Calculated properties

- Na2PbSnCl6 (space group R3): HISS computed band gap E_g 4.55 eV
- SrNi2Cd (space group R-3m, rhombohedral): GGA-PBEsol (remark: doubtful) mean carrier speed at the Fermi energy 4.753 10⁵ m/s
- ZnTa2O6 (space group C2/m, monoclinic): MACE-MPA-0 (machine-learned potential) B_0 107 GPa
- RhPtNiAl3 (space group P3m1, trigonal), -4.5% biaxial strain in the (0001) plane: GGA-PBEsol volume 12.6 Å^3/atom
- BeZn2Se3 (space group P3m1, trigonal), at 1 GPa: r2SCAN+D4 volume 20.4 Å^3/atom
- tungstenite (WS2) (space group P63/mmc, hexagonal), +2% uniaxial strain along [11-20]: HSE06+D3(BJ) computed smallest direct gap 2.145 eV; vs experiment: unstrained WS2 (P63/mmc): smallest direct gap = 1.98 eV (300 K, A exciton transition energy, exciton binding not added)
- W4SiC3 (space group Fmm2, orthorhombic): r2SCAN meta-GGA volume 11.7 Å^3/atom
- stannite Cu2ZnSnS4, +1.5% uniaxial strain along [100]: PET-OMat-S (machine-learned potential) lattice thermal conductivity at 300 K, averaged over x, y and z 8.401 W/mK, phonon thermal conductivity perpendicular to the c-axis at 300 K 8.891 W/mK, κ_L along the c axis at 300 K 7.419 W/mK, Tr(κ_L)/3 at 300 K with zero isotopic mass variance 8.496 W/mK; vs experiment: unstrained Cu2ZnSnS4 (I-42m): thermal conductivity = 3 W/(m K) (300 K, measured total conductivity of a poor electrical conductor)